Calculated properties

Ru3Se5F2 (Cm) / r2SCAN+rVV10 / density 7.26 g/cm^3 / energy relative to competing phases 61 meV per atom / cohesive energy 4.37 eV/atom / density of states at the Fermi level 0.06 per eV per atom
Mn2O(PO4) (P21/c) / r2SCAN+U / magnetic moment 0.50 μB per atom
Cu2TaO3 (P2/c) / r2SCAN / E_f -1.82 eV/atom
Re3Tc5OsGe (Pm) / r2SCAN / density 15.23 g/cm^3 / energy relative to competing phases 19 meV per atom / cohesive energy 6.64 eV/atom / density of states at the Fermi level 0.68 per eV per atom
Ni2V2O7 (P2_1/c) / r2SCAN+U / mean atomic volume 11.3 Å³ per atom; vs measured: volume 11.33 Å³/atom (diffraction)
Ge5SiO12 (P-1) / r2SCAN / compression modulus 263 GPa
WCu3 (P-3) / r2SCAN / density 12.19 g/cm^3 / energy relative to competing phases 66 meV per atom / cohesive energy 4.85 eV/atom / density of states at the Fermi level 0.35 per eV per atom
VSi(BO3)2 (R-3) / r2SCAN+U / shear elastic modulus 123 GPa / E 304 GPa
NaCl-type ThC / r2SCAN / shear elastic modulus 78 GPa / E 196 GPa
B-phase VO2 / HSE06 / computed energy band gap 1.22 eV; vs measured: band gap 0.6 eV (give or take 0.1, in a phase that strain holds, at an unstated temperature, by infrared spectroscopy and ellipsometry, on a twinned crystal)
ordered InSb0.5As0.5 (P3m1) / r2SCAN+rVV10 / E_f -0.24 eV/atom
TiNb2O3 (P4/mmm) / r2SCAN+U / density 6.45 g/cm^3 / energy relative to competing phases 60 meV per atom / density of states at the Fermi level 0.20 per eV per atom